Task: estimate the LDA result for Si2GeSn (space group P-4m2, No. 115).
Answer: calculated largest eigenvalue gap in the neighborhood of the Fermi level 0.301 eV and calculated energy gap between occupied and unoccupied states 0.301 eV

Q: What does PBEsol give for Zn2PI (11-20) (space group P3m1, No. 156) (8.1 Å film)?
A: The calculated direct band gap is 1.892 eV.

Task: estimate the PBEsol result for a neutral vacant N site in LiH2N (space group C2, No. 5) (32-atom cell).
Answer: total spin magnetic moment of the cell 1 μ_B and largest on-site spin moment 0.058 μ_B

Q: What does PBE give for MnZn4Se5 (11-20) (space group R3m, No. 160) (6.1 Å film)?
A: The largest on-site spin moment is 4.182 μ_B.

Task: estimate the vdW-DF result for Li3As (space group Fm-3m) (remark: doubtful: it includes the strain energy of another functional's geometry).
Answer: formation energy -0.73 eV/atom
When Li3As (P63/mmc) is measured, the formation enthalpy is -340 kJ/mol.

Q: What does PET-OMat-S (machine-learned potential) give for a Te-for-I substitution in MoPI (space group P63mc, No. 186) (1 in 8) (remark: doubtful: it includes the strain energy of another functional's geometry)?
A: The substitution energy E_sub is -0.51 eV.

Q: What does PBEsol give for a film with its surfaces parallel to the (0001) planes of yttrium sesquioxide (Y2O3) (about 10 Å thick, with Sc for the outermost Y)?
A: The conduction band minimum below the vacuum level is 1.77 eV.

Q: What does PBEsol give for 4H-carborundum (10-10) (space group P63mc, No. 186) (8.0 Å film, hydrogen-capped)?
A: The film thickness t between the outermost non-hydrogen atom centers is 7.074 angstrom and the minimum pair distance r_min (H atoms omitted) is 1.874 angstrom.

Task: estimate the SCAN result for a 2D sheet of Mo2S3Se (space group Pm, No. 6) (1 layer) (remark: doubtful).
Answer: conduction band minimum below the vacuum level 4.54 eV

Task: estimate the HSE06@PBE result for scheelite-type calcium molybdenum oxide.
Answer: calculated bandgap energy 5.20 eV
Experimentally, it has a band gap of 3.87 eV (powder, optical band gap).

Q: What does r2SCAN give for a neutral vacant Mn site in B2 MnPd (space group Pm-3m, No. 221) (32-atom cell)?
A: The electronic density of states near the Fermi level (within about 0.4 eV) is 0.429 states/eV per atom, the spin polarisation near the Fermi level is -2.77 %, the total spin magnetic moment of the cell is 4.431 μ_B and the largest on-site spin moment is 4.193 μ_B.

Task: estimate the r2SCAN result for a neutral vacant N site in Zr3CN (space group R3c, No. 161) (30-atom cell).
Answer: mean radial displacement of the defect's first coordination shell (positive outward) 0.080 angstrom and maximum host-atom displacement 0.095 angstrom

Task: estimate the PBEsol result for a neutral Ga vacancy in In2GaN3 (space group Imm2) (30-atom cell, from the pure elements).
Answer: formation energy 7.53 eV

Q: What does PET-OMat-S+D3(BJ) (machine-learned potential) give for In substituting for Zn (site 6 of 6) in Zn3S2Se (space group P3m1) (1 in 18)?
A: The substitution energy E_sub is 1.26 eV.

Task: estimate the PBE result for SiO2 (space group P21).
Answer: smallest interatomic separation 1.625 angstrom

Task: estimate the MACE-MPA-0 (machine-learned potential) result for B-phase vanadium(IV) oxide (001) (6.2 Å film).
Answer: γ_surf 0.57 J/m2

Task: estimate the PET-OMat-S (machine-learned potential) result for a neutral vacant Y site in YNbC2 (space group R-3m, No. 166) (28-atom cell, from the pure elements).
Answer: formation energy 6.19 eV

Q: What does PBE+D3 give for a 2D sheet of BiSbS3 (space group Cm, No. 8) (2 layers) (remark: doubtful)?
A: The conduction band minimum below the vacuum level is 5.31 eV.

Task: estimate the r2SCAN+rVV10 result for the (11-20) surface of LaI (space group P63/mmc) (9.9 Å film).
Answer: work function φ 2.31 eV

Q: What does r2SCAN give for a Zr-for-Hf substitution (next to 4 C and 2 N) in TiHfCN (space group P4mm, No. 99) (25% Zr)?
A: The lattice constant a is 3.158 angstrom, the c is 8.901 angstrom, the mean dopant–neighbour distance over the 6 closest atoms is 2.256 angstrom and the ΔV_atom/V_atom is 0.713 %.

Q: What does LDA give for YSc3Cu4 (space group Im-3m, No. 229)?
A: The electronic density of states near the Fermi level (within about 0.4 eV) is 0.762 states/eV per atom and the ΔH_mix relative to YCu (Pm-3m) and ScCu (Pm-3m) is 21.86 meV/atom.

Task: estimate the EAM (force field) result for the (010) surface of TaW (space group Cmm2) (6.9 Å film).
Answer: γ_surf 2.25 J/m2

Q: What does PBE give for AlInGa6Sb8 (space group F-43m, No. 216)?
A: The ΔH_mix relative to AlGa3Sb4 (P-43m) and InGa3Sb4 (P-43m) is 2.420 meV/atom.

Q: What does r2SCAN give for Ta substituting for Mo in wulfenite (PbMoO4) (space group I41/a) (1 in 4) (remark: doubtful: the moment doesn't fit the electron count, so bands are partly filled on this k-mesh)?
A: The total spin magnetic moment of the cell is 0.689 μ_B and the largest on-site spin moment is 0.065 μ_B.

Q: What does PET-OMAD-S (machine-learned potential) give for the (11-20) face of lithium gallium diselenide (LiGaSe2) (space group R3m, No. 160) (4.1 Å film)?
A: The γ_surf is 0.23 J/m2.

Task: estimate the LDA result for lead zirconate titanate 50/50 (Pb2ZrTiO6) (space group Amm2, No. 38) (remark: doubtful: it includes the strain energy of another functional's geometry).
Answer: formation energy -2.70 eV/atom

Q: What does PBEsol give for MnFeNi (110) (space group Pmmm, No. 47) (8.0 Å film) (remark: doubtful)?
A: The work function φ is 5.13 eV.

Task: estimate the HSEsol result for beta-tritin tetranitride (0001) (8.6 Å film).
Answer: calculated direct band gap 0.952 eV
In the lab, bulk Sn3N4 (Fd-3m) shows a band gap of 1.6 eV (powder, soft X-ray absorption and emission spectroscopy).

Q: What does HSE06@PBE give for InAlS3 (10-10) (space group R-3, No. 148) (5.5 Å film)?
A: The calculated direct band gap is 2.780 eV.

Q: What does PBEsol give for the (110) surface of RuCuAl2 (space group P4/mmm) (8.7 Å film)?
A: The work function φ is 4.78 eV.

Task: estimate the r2SCAN+SOC result for RuCuAl4 (100) (space group P4/nmm, No. 129) (6.2 Å film) (remark: doubtful: it includes the strain energy of another functional's geometry).
Answer: γ_surf 1.46 J/m2

Task: estimate the r2SCAN result for titanium (Ti) (space group P6/mmm, No. 191).
Answer: electronic density of states near the Fermi level (within about 0.4 eV) 0.996 states/eV per atom